First-principles data

PBEsol predicts that tetragonal Ba₂TiSnO₆ (space group #123) ((001) plane strained biaxially by -2.25%) has an a-axis lattice constant of 5.588 Å, a c lattice constant of 4.127 Å, a D_calc of 6.923 g/cm3, a mean nearest-neighbour distance of 2.135 Å, a minimum first-shell distance around Ti of 1.921 Å and a longest center-to-vertex distance in the Ti coordination polyhedron of 2.064 Å.
r²SCAN+D3(BJ) predicts that WSe3 (space group P4/ncc) has a calculated band gap of 0.60 eV.
revTPSS predicts that tetragonal NaMgSb (space group #129) has an E_form of -0.55 eV atom⁻¹.
PBE0@PBE predicts that orthorhombic Sn₃HfF₁₀ (space group #47) has a calculated band gap of 4.06 eV.
optB88-vdW gives Li2ZnSnSe4 (space group I-4) a cell volume per atom of 25.4 Å3/atom. In the lab, Li2ZnSnSe4 (Pc) shows a volume of 24.45 Å³/atom (296 K, diffraction).
r2SCAN predicts that hexagonal Hf₃Co₃GeSi₂ (space group #174) has an E_form of -0.70 eV atom⁻¹.
PBEsol gives orthorhombic AgPt₂SbO₄ (space group #71) a cell volume per atom of 13.0 Å3/atom.
PBEsol predicts that HfTi3O8 (space group C2/m) (+1% biaxial strain in the (100) plane) has a cell volume per atom of 10.9 Å3/atom.
HSE06 gives trigonal ordered MoSe₁.₅Te₀.₅ (space group #156) (ordered P3m1 structure with 24% unlike-atom pairs) (remark: doubtful: it includes the strain energy of another functional's geometry) an energy difference ΔE with respect to the P3m1 arrangement having 6% dissimilar-atom pairs of -0.011 meV per atom.
r2SCAN predicts that rhombohedral AgGaO₂ (space group #166) (at the lattice parameters of AgInO₂) has a lowest optical-branch frequency at the BZ center (negative for an imaginary mode) of 73.32 1/cm.
MACE-MPA-0 (machine-learned potential) gives a sheet of NbS2 (+6% biaxial strain in its plane) (remark: without LO-TO splitting) an ω_max(Γ) of 341 1/cm.
PBEsol gives orthorhombic YHf₂Zr (space group #25) (+2.4% strain applied along the [001] axis) a lowest optical-branch frequency at the BZ center (negative for an imaginary mode) of 66.80 1/cm.
mBJ gives trigonal PbZnSeTe (space group #156) a directionally averaged hole effective mass (harmonic mean) of 0.562 m₀.
PBE0 gives cubic AlSb (space group #216) a calculated min. direct gap of 2.837 eV. Experimentally, AlSb (F-43m) has a smallest direct gap of 2.3 eV (zincblende, 0 K, at zone centre).
r2SCAN predicts that monoclinic Zr₂WMoN₄ (space group #8) ((001) plane strained biaxially by -1%) has a longest center-to-vertex distance in the Zr coordination polyhedron of 2.311 Å and a strain component in the direction normal to (001) of 0.666 %.
PBEsol gives Ba2YTaO6 (space group P4/mmm) (+2% uniaxial strain along [110]) (remark: doubtful) a directionally averaged hole effective mass (harmonic mean) of 0.698 m₀.